* Ba4NdMn3O12 (R-3m): r2SCAN+U (remark: without LO-TO splitting) ω_max(Γ) 771 cm-1
* ZnBeSe2 (Pmn21): r²SCAN (remark: without LO-TO splitting) ω_max(Γ) 535 cm-1
* Ca5Al6O14 (Cmc21): r²SCAN (remark: without LO-TO splitting) ω_max(Γ) 916 cm-1
* Ba₂N₄TiZr (P4mm): r²SCAN (remark: without LO-TO splitting) ω_max(Γ) 779 cm-1
* Y2Ir2O7 (Fd-3m): r²SCAN (remark: without LO-TO splitting) ω_max(Γ) 677 cm-1; vs lab value: highest zone-centre phonon = 700 cm⁻¹ (polycrystal, 295 K, Raman scattering)
* AgPt2F11 (I4/mcm): r²SCAN (remark: has imaginary modes; without LO-TO splitting) ω_max(Γ) 683 cm-1
* N₆SrZr₄ (Cmcm): r²SCAN (remark: without LO-TO splitting) ω_max(Γ) 834 cm-1
* monoclinic yttria: r²SCAN (remark: without LO-TO splitting) ω_max(Γ) 612 cm-1; vs lab value: Y2O3 (Ia-3): highest zone-centre phonon = 592 cm⁻¹ (powder, Raman)
* K2Sn2Se5 (C2/c): r2SCAN+rVV10 (remark: without LO-TO splitting) ω_max(Γ) 247 cm-1
* BaHfSi3O9 (P-6c2): r²SCAN (remark: without LO-TO splitting) ω_max(Γ) 1127 cm-1
* F₈In₂Mn (C2/m): r2SCAN+U (remark: without LO-TO splitting) ω_max(Γ) 571 cm-1
* InK₂P₂S₇ (C2/m): r2SCAN+rVV10 (remark: without LO-TO splitting) ω_max(Γ) 633 cm-1
* Ba3Fe2WO9 (P-3m1): r2SCAN+U (remark: without LO-TO splitting) ω_max(Γ) 797 cm-1
* wurtz-stannite AgCd2GaSe4 (Pmn21): r2SCAN+rVV10 (remark: without LO-TO splitting) ω_max(Γ) 249 cm-1
* CaAl6(SO4)4(OH)12 (R-3m): r2SCAN+rVV10 (remark: without LO-TO splitting) ω_max(Γ) 3655 cm-1
* O₁₄Rb₃V₅ (P31m): r²SCAN (remark: without LO-TO splitting) ω_max(Γ) 1015 cm-1
* AlGaIn₂S₆ (C2/c): r²SCAN (remark: without LO-TO splitting) ω_max(Γ) 484 cm-1
* Na2MoO4 (Fd-3m): r²SCAN (remark: without LO-TO splitting) ω_max(Γ) 910 cm-1; vs lab value: highest zone-centre phonon = 888 cm⁻¹ (cubic spinel, powder, 300 K, Raman spectroscopy)
* Pt2Se3S (P-3m1): r2SCAN+rVV10 (remark: without LO-TO splitting) ω_max(Γ) 323 cm-1
* ClF₃KSb (Pbca): r²SCAN (remark: without LO-TO splitting) ω_max(Γ) 570 cm-1
* F₆FeV (R-3): r2SCAN+U (remark: without LO-TO splitting) ω_max(Γ) 602 cm-1
* As₃Ga₅Se₃ (Pmm2): r2SCAN+rVV10 (remark: without LO-TO splitting) ω_max(Γ) 288 cm-1
* AsLiMo₂O₉ (Pmmn): r²SCAN (remark: without LO-TO splitting) ω_max(Γ) 1038 cm-1
* Ca₂N₃Nb (Cmce): r²SCAN (remark: has imaginary modes; without LO-TO splitting) ω_max(Γ) 937 cm-1
* BaSnTe₂ (P2₁/c): r2SCAN+rVV10 (remark: without LO-TO splitting) ω_max(Γ) 154 cm-1
* samarium oxychloride (P4/nmm): r²SCAN (remark: without LO-TO splitting) ω_max(Γ) 501 cm-1
* AlTaO4 (C2/m): r²SCAN (remark: without LO-TO splitting) ω_max(Γ) 954 cm-1
* Mn₂O₈P₂Sr (R-3): r2SCAN+U (remark: without LO-TO splitting) ω_max(Γ) 1180 cm-1
* bismuth diselenide (C2/m): r2SCAN+rVV10 (remark: without LO-TO splitting) ω_max(Γ) 264 cm-1
* Rh₃Si₂Y (Imma): r²SCAN (remark: without LO-TO splitting) ω_max(Γ) 437 cm-1
* Al₆O₁₆Sr₄W (I-43m): r²SCAN (remark: has imaginary modes; without LO-TO splitting) ω_max(Γ) 997 cm-1
* orthorhombic erbium orthoferrite: r2SCAN+U (remark: without LO-TO splitting) ω_max(Γ) 654 cm-1; vs lab value: highest zone-centre phonon = 643 cm⁻¹ (single crystal, 295 K, Raman)